According to HSE06, LaPdSiN in P4/nmm has a calculated band gap of 0.00 eV.
At the HISS level, TaPt$_{2}$S$_{3}$TeSe$_{2}$ in Cm shows a calculated band gap of 0.00 eV.
According to HSE06, LaRh$_{2}$AsP in I4mm has a calculated band gap of 0.00 eV.
At the HSE06 level, Cd5STe4 in I-4m2 shows a calculated band gap of 1.45 eV.
At the HSE06 level, NaSe in P-1 shows a calculated band gap of 2.05 eV.
According to LDA+SOC, FrNa$_{2}$AsS$_{4}$ in I-42m has a calculated band gap of 1.95 eV.
According to HSE06, TaMoCN in Imm2 has a calculated band gap of 0.00 eV.
At the r2SCAN level, CuAuIn$_{2}$S$_{4}$ in I-4 (remark: doubtful: the gap is so narrow that the bands may be crossed or inverted) shows a calculated band gap of 0.07 eV.
At the HISS level, Sc$_{4}$PdPt$_{3}$Zn$_{2}$ in Cm shows a calculated band gap of 0.00 eV.
At the SCAN level, Ti$_{3}$Ru$_{4}$Cu in R-3m shows a calculated band gap of 0.00 eV.
According to PBEsol, MoPt2-type VPt2 in Immm has a calculated band gap of 0.00 eV.
At the MN12-SX level, monoclinic Ga$_{2}$S$_{3}$ (8 GPa) shows a calculated band gap of 3.24 eV. In the lab, Ga2S3 (Cc) at ambient pressure shows a band gap of 3.2 eV.
According to DD-r2SCANH, ordered Sc$_{0.5}$Al$_{0.5}$N in Pmc2$_{1}$ (uniaxial [010] strain of +1.5%, laterally clamped) has a calculated band gap of 3.23 eV.
At the optB88-vdW level, Ba$_{3}$PtAu$_{2}$As$_{3}$ in R32 shows a calculated band gap of 0.00 eV.
According to HSE12, Y$_{3}$PdCu$_{2}$ in P4/mmm has a calculated band gap of 0.00 eV.
At the PBEsol level, Ba$_{2}$OsBiO$_{6}$ in R-3 (remark: not the ground state) shows a calculated band gap of 0.21 eV.
According to HSE06, ordered Rb$_{0.5}$Li$_{0.5}$GaS$_{2}$ in I-4 has a calculated band gap of 3.54 eV.
At the HSE06 level, Ba$_{2}$SrMg$_{6}$N$_{6}$ in P-31m shows a calculated band gap of 2.29 eV.
According to HSEsol, MgZn$_{5}$O$_{6}$ in P-3m1 (3 GPa) has a calculated band gap of 3.19 eV.
At the MGGAC level, rhombohedral B1 Cl2 K1 O3 Zn2 in R32, #155 (under biaxial strain of +1.5% in the (0001) plane, other dimensions fixed) shows a calculated band gap of 4.66 eV. As measured, unstrained B1 Cl2 K1 O3 Zn2 (R32) has an optical gap of 6.39 eV (UV absorption).
According to HSE03, BaLaPt4 in F-43m has a calculated band gap of 0.00 eV.
At the HSE06 level, K$_{2}$AgRhH$_{6}$ in P-3m1 (at the lattice parameters of Rb$_{2}$AgRhH$_{6}$) shows a calculated band gap of 3.28 eV.
At the ωB97X level, NaAg$_{3}$ZrS$_{4}$ in P-43m shows a calculated band gap of 6.84 eV.
At the HSE06 level, BaLi2SiTe3Se in Cm shows a calculated band gap of 1.66 eV.
According to N12-SX, ordered Sn$_{0.5}$Ge$_{0.5}$Se$_{2}$ in C2/m (ε$_{biax}$ = -1.5% in the (100) plane) has a calculated band gap of 0.71 eV.
According to rev-vdW-DF2, Rh$_{3}$Al$_{2}$In in P4/mmm has a calculated band gap of 0.00 eV.
At the HSE06 level, CdIr$_{2}$Sn$_{2}$ in P-3m1 (ε$_{biax}$ = +2% in the (0001) plane) shows a calculated band gap of 0.00 eV.
At the DD-RSH-CAM level, ZnPbF$_{6}$ in R-3 shows a calculated band gap of 7.53 eV.
At the LDA (VWN) level, PtTe$_{2}$ in I4/mmm shows a calculated band gap of 0.00 eV. When PtTe2 (1T monolayer, P-3m1) is measured, the band gap is 0.51 eV (monolayer, film, scanning tunneling spectroscopy).
At the HSE06 level, TiAu$_{5}$ in P-62m (at the lattice parameters of ScAu$_{5}$) shows a calculated band gap of 0.00 eV.
According to HSE06, Ba$_{3}$Mg$_{2}$Cu$_{2}$Bi$_{4}$ in P-3m1 has a calculated band gap of 0.45 eV.
At the PBEsol level, MgGeN$_{2}$ in P3m1 (uniaxial strain ∥ [0001]: -3%) shows a calculated band gap of 0.25 eV. Experimentally, MgGeN2 (Pna21) has a band gap of 4.28 eV (film, optical transmittance).